DFT results

Formula	Space group	System	lab value	Theory	Result
potassium titanium niobium oxide (K2TiNbO6)	Fm-3m, No. 225	-	-	PBEsol	D(E) averaged from about 0.2 eV below to about 0.2 eV above E_F 0.465 states/eV per atom; shear modulus (VRH average) 103.6 GPa; Hill-averaged Young's modulus 258.6 GPa; C11 360.5 GPa; C12 76.92 GPa; C44 83.76 GPa
Zr4C2SbP	P-6m2, No. 187	-	-	PBEsol	D(E) averaged from about 0.2 eV below to about 0.2 eV above E_F 0.449 states/eV per atom; shear modulus (VRH average) 88.49 GPa; Hill-averaged Young's modulus 224.5 GPa; C11 243.0 GPa; C12 113.8 GPa; C13 112.2 GPa
vanadium iron oxide (VFeO3)	R3, No. 146	-	-	MS1	D(E) averaged from about 0.2 eV below to about 0.2 eV above E_F 0.366 states/eV per atom; near-E_F spin polarization 95.03 %; largest local spin magnetic moment μ_spin 3.805 Bohr magnetons
Au3Si	Pmmm	-	-	PBEsol	D(E) averaged from about 0.2 eV below to about 0.2 eV above E_F 0.294 states/eV per atom; average v_F 9.570 10⁵ m/s; directionally averaged bare plasma frequency 7.014 eV; (ρλ)_avg over directions 10.38 10⁻¹⁶ Ω m²
calcium nickel copper silicide (CaNiCuSi2)	I-4m2, No. 119	-	-	LDA	D(E) averaged from about 0.2 eV below to about 0.2 eV above E_F 0.487 states/eV per atom
V4GaSn	P4/mmm	on the lattice of V4GaGe	-	r2SCAN	D(E) averaged from about 0.2 eV below to about 0.2 eV above E_F 0.612 states/eV per atom
intermetallic Zn3In	R-3m, No. 166	-	-	HSE06	D(E) averaged from about 0.2 eV below to about 0.2 eV above E_F 0.262 states/eV per atom; average v_F 12.58 10⁵ m/s
Hf3TaO	Pm-3m	+4.5% uniaxial strain along [110], other dimensions held	-	r2SCAN+SOC	D(E) averaged from about 0.2 eV below to about 0.2 eV above E_F 0.463 states/eV per atom; strain energy 31.06 meV atom⁻¹; longitudinal stress in uniaxial tension (+) or compression (−) 12.09 GPa
Al4AsS3	I4/mmm, No. 139	-	-	r2SCAN+rVV10	D(E) averaged from about 0.2 eV below to about 0.2 eV above E_F 0.316 states/eV per atom
tin cadmium oxide (Sn3CdO4)	Amm2, No. 38	-	-	LDA	D(E) averaged from about 0.2 eV below to about 0.2 eV above E_F 0.078 states/eV per atom
NiZn4Cu2	I4/mmm	-	-	HSE06	D(E) averaged from about 0.2 eV below to about 0.2 eV above E_F 0.233 states/eV per atom
intermetallic Nb2RuNi	P4/mmm, No. 123	-	-	BEEF-vdW	D(E) averaged from about 0.2 eV below to about 0.2 eV above E_F 0.934 states/eV per atom; average v_F 4.696 10⁵ m/s
intermetallic Ti2MoZn	Fm-3m, No. 225	-	-	r2SCAN	D(E) averaged from about 0.2 eV below to about 0.2 eV above E_F 0.913 states/eV per atom; average v_F 3.189 10⁵ m/s; directionally averaged bare plasma frequency 4.314 eV; (ρλ)_avg over directions 8.950 10⁻¹⁶ Ω m²
zirconium ruthenium platinum silicide (Zr2Ru3PtSi3)	Amm2, No. 38	-	-	HSE12	D(E) averaged from about 0.2 eV below to about 0.2 eV above E_F 0.348 states/eV per atom
magnesium nickel phosphide (MgNi2P2)	I4/mmm, No. 139	-	-	optPBE-vdW	D(E) averaged from about 0.2 eV below to about 0.2 eV above E_F 0.436 states/eV per atom
strontium platinum arsenide (SrPtAs)	P-6m2, No. 187	-	-	PBEsol+SOC	D(E) averaged from about 0.2 eV below to about 0.2 eV above E_F 0.524 states/eV per atom; average v_F 5.526 10⁵ m/s
Y3Sc3RhSi2	P-62m	-	-	r2SCAN	D(E) averaged from about 0.2 eV below to about 0.2 eV above E_F 1.081 states/eV per atom
GaSb4P2As3	Imm2, No. 44	-	-	LDA	D(E) averaged from about 0.2 eV below to about 0.2 eV above E_F 0.329 states/eV per atom
intermetallic Ni3InSn2	P6/mmm, No. 191	-	-	r2SCAN	D(E) averaged from about 0.2 eV below to about 0.2 eV above E_F 0.366 states/eV per atom
Hf2InAl	I-4m2	-	-	mBEEF	D(E) averaged from about 0.2 eV below to about 0.2 eV above E_F 0.386 states/eV per atom; average v_F 3.733 10⁵ m/s
TaV2Mo3	Cmmm	-	-	HSE06	D(E) averaged from about 0.2 eV below to about 0.2 eV above E_F 0.582 states/eV per atom
Pt7Sn	Fm-3m	-	-	r2SCAN	D(E) averaged from about 0.2 eV below to about 0.2 eV above E_F 1.065 states/eV per atom
titanium manganese telluride (TiMnTe4)	P-3m1, No. 164	-	-	rVV10	D(E) averaged from about 0.2 eV below to about 0.2 eV above E_F 0.628 states/eV per atom; near-E_F spin polarization -13.62 %; largest local spin magnetic moment μ_spin 3.008 Bohr magnetons
TaSiC2	Pmn21, No. 31	-	-	HSE06	D(E) averaged from about 0.2 eV below to about 0.2 eV above E_F 0.236 states/eV per atom
intermetallic NiCu3Ag2	P-3m1, No. 164	-	-	OFR2	D(E) averaged from about 0.2 eV below to about 0.2 eV above E_F 0.464 states/eV per atom
molybdenum tantalum tin selenide (MoTaSnSe6)	P3m1, No. 156	-	-	rVV10	D(E) averaged from about 0.2 eV below to about 0.2 eV above E_F 0.458 states/eV per atom; shear modulus (VRH average) 23.24 GPa; Hill-averaged Young's modulus 58.59 GPa; C11 112.9 GPa; C12 28.65 GPa; C13 17.99 GPa
alpha-Ti	P63/mmc	-0.5% uniaxial strain along [11-20]	-	AM05	D(E) averaged from about 0.2 eV below to about 0.2 eV above E_F 1.138 states/eV per atom; average v_F 2.677 10⁵ m/s; strain energy 0.306 meV atom⁻¹; longitudinal stress in uniaxial tension (+) or compression (−) -0.707 GPa
body-centered cubic Mo	-	+1.6% biaxial strain in the (110) plane	Mo (Im-3m): product of resistivity and mean free path 7.7 10⁻¹⁶ Ω m² (film, 295 K, by Fuchs' model, Fuchs-Sondheimer fit of resistivity against thickness); unstrained Mo (Im-3m): plasma energy 7.2 eV (295 K, Drude fit)	r2SCAN	D(E) averaged from about 0.2 eV below to about 0.2 eV above E_F 0.576 states/eV per atom; average v_F 8.100 10⁵ m/s; directionally averaged bare plasma frequency 8.493 eV; (ρλ)_avg over directions 6.351 10⁻¹⁶ Ω m²; strain energy 10.84 meV atom⁻¹; half-trace of the in-plane stress tensor (compression negative) 6.822 GPa
magnesium yttrium carbide (MgY3C)	Pm-3m, No. 221	-	-	LDA	D(E) averaged from about 0.2 eV below to about 0.2 eV above E_F 1.349 states/eV per atom; shear modulus (VRH average) 42.75 GPa; Hill-averaged Young's modulus 107.5 GPa; C11 126.1 GPa; C12 47.47 GPa; C44 45.21 GPa
intermetallic Hf3Ti2In	Cmmm, No. 65	-	-	PBEsol	D(E) averaged from about 0.2 eV below to about 0.2 eV above E_F 1.227 states/eV per atom; shear modulus (VRH average) 45.65 GPa; Hill-averaged Young's modulus 120.4 GPa; Poisson's ratio (Voigt–Reuss–Hill average) 0.319; polycrystalline longitudinal elastic wave velocity v_l 4.051 km s⁻¹; transverse acoustic velocity v_T in polycrystalline form 2.088 km s⁻¹
intermetallic TiV2Ru	F-43m, No. 216	at 3 GPa	-	LAK	D(E) averaged from about 0.2 eV below to about 0.2 eV above E_F 1.220 states/eV per atom; average v_F 3.473 10⁵ m/s
intermetallic Sr2MgAg	P4mm, No. 99	-	-	r2SCAN	D(E) averaged from about 0.2 eV below to about 0.2 eV above E_F 0.527 states/eV per atom; average v_F 5.170 10⁵ m/s; directionally averaged bare plasma frequency 3.854 eV; free-carrier plasma energy in the ab plane 3.736 eV; Drude ħω_p (c-axis component) 4.080 eV; (ρλ)_avg over directions 21.68 10⁻¹⁶ Ω m²